Task: estimate the LAK result for Ba2SrSc (F-43m).
Answer: volume 49.5 Å³/atom

Task: estimate the DFT-PBEsol result for Hf3GeC (Cmcm) (remark: without LO-TO splitting).
Answer: highest Γ-point phonon frequency 636 cm^-1

Task: estimate the optB88-vdW result for Sc2PBi (P63/mmc).
Answer: mean density of states in a window of roughly ±0.2 eV centred on E_F 0.613 states/eV per atom

Task: estimate the HSEsol+SOC result for PbSnSSe (P2/m) (+1.6% biaxial strain in the (010) plane, other dimensions held).
Answer: calculated E_g 0.00 eV

Q: What does DFT-PBEsol give for Y2Co2RhGe (C2/m)?
A: The unit-cell edge length a is 8.264 Å, the length of lattice vector b is 5.229 Å, the lattice constant c is 5.115 Å, the calculated density is 8.223 g/cm3, the mean distance to the closest neighbouring atom is 2.595 Å and the conventional unit cell angle β is 120.6 °.

Q: What does DFT-PBEsol give for Y3Pt2CuAl3 (P-62m)?
A: The bulk resistivity at room temperature is 27.4 uOhm cm.

Q: What does PET-MAD-S 1.6 (machine-learned potential) give for CdGa2S4 (P-42m)?
A: The volume is 22.7 Å³/atom.
In the lab, CdGa2S4 (I-4) shows a volume of 22.37 Å³/atom (diffraction).

Task: estimate the GLLB-SC result for Ba2Ta2O7 (Cmcm) (at 20 GPa).
Answer: calculated E_g 3.85 eV

Q: What does DFT-r2SCAN give for B3N2P (C222)?
A: The longest B–X distance (X = first-shell neighbor) is 1.846 Å.

Task: estimate the TASK result for KNa2CdH5 (Immm).
Answer: electron effective mass 0.42 m_0

Task: estimate the OFR2 result for NiSiGe (Pmn21).
Answer: ΔE_f -0.16 eV per atom

Q: What does DFT (LDA) give for CdY3N (Pmmm)?
A: The ΔE_f is -1.01 eV per atom.

Task: estimate the DFT-r2SCAN result for BaBi2Al2O7 (R32) (+0.75% biaxial strain in the (0001) plane).
Answer: lowest zone-center optical phonon frequency (negative if imaginary) 32.39 cm^-1

Task: estimate the v2-sregTM result for TaNbWSi6 (Fmm2).
Answer: calculated E_g 0.00 eV

Task: estimate the DFT-PBEsol result for AuMnS2 (R-3m) (on the lattice of AuCoS2).
Answer: lowest zone-center optical phonon frequency (negative if imaginary) 84.23 cm^-1

Q: What does DFT-HSE06 give for ordered Ga0.25Al0.75As0.75Sb0.25 (Cm) (-1.5% biaxial strain in the (100) plane)?
A: The volume is 23.8 Å³/atom.

Q: What does HISS+SOC give for RaCd2Sb2 (P-3m1) (at 2 GPa)?
A: The volume is 32.2 Å³/atom.

Task: estimate the DFT-r2SCAN result for Si5C (I-4m2) (at 10 GPa).
Answer: volume 15.3 Å³/atom

Q: What does DFT-PBEsol give for La2AgSn3 (Cm)?
A: The incompressibility is 67 GPa.

Task: estimate the DFT-r2SCAN result for Na2LaO6I (R-3) (+2% biaxial strain in the (11-20) plane) (remark: without LO-TO splitting).
Answer: highest Γ-point phonon frequency 739 cm^-1

Q: What does DFT-r2SCAN give for CaScSe2 (R-3m)?
A: The ρ_ph(300 K) in the ab plane is 28.14 uOhm cm, the phonon-limited electrical resistivity ρ_c at room temperature is 40.15 uOhm cm, the electron-phonon coupling parameter is 0.322 and the mean free path of electrons at room temperature is 5.742 nm.

Q: What does DFT (LDA) give for Sc2FeRuIn2 (Amm2) (+3.6% uniaxial strain along [100])?
A: The volume is 17.0 Å³/atom.

Q: What does DFT-HSE06 give for HfNb4 (R-3m)?
A: The ΔE_f is 0.07 eV per atom.

Task: estimate the PET-OMat-S+D3(BJ) (machine-learned potential) result for Ba2SrSb2 (P-3m1).
Answer: incompressibility 28 GPa